[WC] Pb3Se2Te [C2/c], -2.4% biaxial strain in the (100) plane (remark: doubtful: the gap is so narrow that the bands may be crossed or inverted): theoretical band gap Eg = 0.10 eV
[r²SCAN] LiLaCdP2 [Pmmm], at 10 GPa: theoretical band gap Eg = 0.00 eV
[GW (G₀W₀@PBE)] monoclinic SnGeSi₂O₈ [Pm, monoclinic]: theoretical band gap Eg = 4.49 eV
[GGA-PBEsol] cubic LaRu₄P₁₂ [Im-3, cubic], +1% uniaxial deformation along [001]: theoretical band gap Eg = 0.00 eV; vs experiment: unstrained LaRu4P12 (Im-3): band gap 0 eV (a metal, no gap)